Simulation summary

DD-r2SCANH predicts that C1 Cl2 N2 Yb2 (space group C2/m, #12) (remark: 4f levels left out) has a theoretical band gap of 7.4 eV. r2SCAN gives La1 O6 Sn2 Ta1 (space group Fm-3m, #225) a theoretical band gap of 1.6 eV. GFN1-xTB (tight binding) gives Mo1 Rh8 (space group I4/mmm, #139) an elastic constant C44 of 97.23 GPa, a Poisson's ratio (Hill average) of 0.296, a longitudinal speed of sound in a polycrystal of 4.976 km/s, a transverse speed of sound in a polycrystal of 2.679 km/s and an elastic Debye temperature of 362.4 K. GLLB-SC predicts that Al1 In1 N2 (space group P-4m2, #115) (at 2 GPa) has a hole mass (harmonic mean over directions) of 0.434 m_e. r2SCAN gives ScAgSe2 (space group P-3m1) (+1.5% biaxial strain in the (10-10) plane) a hole mass (harmonic mean over directions) of 0.301 m_e, an energy relative to the unstrained cell of 3.202 meV/atom and a mean in-plane stress, positive in tension of 1.572 GPa. vdW-DF2 gives Ba4PdCuZn2 (space group P-6m2) a formation energy of -0.4 eV per atom. PBEsol predicts that Al3 As4 In1 (space group Pc, #7) has an energy relative to the Pmm2 order of 0.806 meV/atom. MACE-MPA-0 (machine-learned potential) predicts that O1 Sc3 Tl1 (space group Pm-3m, #221) has a formation energy of -1.5 eV per atom. r2SCAN+D3(BJ) gives NbTe2 (niobium(IV) telluride) (space group P63/mmc, #194) (+1% biaxial strain in the (0001) plane) a volume of 27 Å³ per atom. In the lab, unstrained NbTe2 (C2/m) shows a volume of 26.20 Å³/atom (diffraction). r2SCAN predicts that O4 Rb3 Tc1 (space group I-42m, #121) (remark: doubtful) has a hole mass (harmonic mean over directions) of 5.766 m_e. PBEsol predicts that Ba2 Br1 C2 (space group C2/c, #15) has a formation energy of -0.7 eV per atom. HSE06 gives Cu4 Sn1 (space group R-3m, #166) a density of states within about 0.2 eV of the Fermi level of 0.231 states/eV per atom. PBEsol gives C2 Co1 Pd5 (space group C2, #5) a density of states within about 0.2 eV of the Fermi level of 0.544 states/eV per atom. PBEsol predicts that Ca7 O2 Sb3 (space group I4/mmm, #139) has a theoretical band gap of 0.0 eV. r2SCAN gives As2 Cs5 Cu1 (space group R-3m, #166) a mean electron effective mass of 0.43 electron masses. MACE-MPA-0 (machine-learned potential) gives PdAgZnAl (space group P-43m) a transverse speed of sound in a polycrystal of 1.822 km/s and an elastic Debye temperature of 246.7 K. PBEsol gives Co4 Fe1 Ga2 Mn1 (space group R3m, #160) (R3m order with 50% unlike pairs) a volume of 11 Å³ per atom. PBEsol gives Co2 Cr1 Mo4 W5 (space group C2/m, #12) (on the lattice of Mo4Mn5CrCo2) a bulk modulus of 615 GPa. PBEsol gives Cd5 Se3 Te3 Zn1 (space group P3m1, #156) (remark: doubtful: the gap is so narrow that the bands may be inverted) a mean electron effective mass of 0.05 electron masses. MACE-MPA-0 (machine-learned potential) predicts that MoSi4C5 (space group R3m) has an elastic constant C44 of 102.0 GPa, a Poisson's ratio (Hill average) of 0.240, a longitudinal speed of sound in a polycrystal of 9.453 km/s, a transverse speed of sound in a polycrystal of 5.529 km/s and an elastic Debye temperature of 822.6 K. GFN1-xTB (tight binding) gives SnGe (space group C2/m) (-0.8% biaxial strain in the (001) plane) a volume of 28 Å³ per atom. SCAN+rVV10 predicts that Al8 Ge1 (space group I4/mmm, #139) has a formation energy of 0.0 eV per atom. PBEsol gives Ni3 Se1 (space group Cmcm, #63) a density of states within about 0.2 eV of the Fermi level of 1.118 states/eV per atom. LDA gives D019 WIr3 (space group P63/mmc, #194) (+1.6% biaxial strain in the (11-20) plane) a density of states within about 0.2 eV of the Fermi level of 0.564 states/eV per atom. r2SCAN predicts that Al3 Ru4 Ti1 (space group P4/mmm, #123) has a volume of 14 Å³ per atom. PBEsol predicts that Ba2 O5 W1 (space group Pnma, #62) (+2.25% shear strain between [001] and [100]) (remark: doubtful) has a hole mass (harmonic mean over directions) of 4.666 m_e. r2SCAN+D3(BJ) gives Pt1 S8 Ti3 (space group P-3m1, #164) a volume of 19 Å³ per atom. LDA predicts that CuAlO2 (copper(I) aluminate) (space group R3m, #160) has a density of states within about 0.2 eV of the Fermi level of 0.365 states/eV per atom and a mean Fermi velocity of 1.152 10⁵ m/s. PBEsol gives Ga1 Sn3 (space group Pm-3m, #221) a density of states within about 0.2 eV of the Fermi level of 0.536 states/eV per atom. PBEsol+DMFT predicts that CoGeO3 (cobalt metagermanate) (space group Cmcm, #63) (remark: not the ground state) has a largest lasting moment of a d shell in the paramagnet of 2.910 μB and a largest instantaneous moment of a d shell of 2.927 μB. r2SCAN gives Cr1 Cu7 (space group Fm-3m, #225) a lattice constant a of 7.260 Å, a density of 8.624 g/cm³ and a mean distance to the nearest neighbour of 2.567 Å. TASK predicts that As2 Ga2 O1 Rb2 (space group C2/m, #12) (remark: doubtful) has a hole mass (harmonic mean over directions) of 0.481 m_e.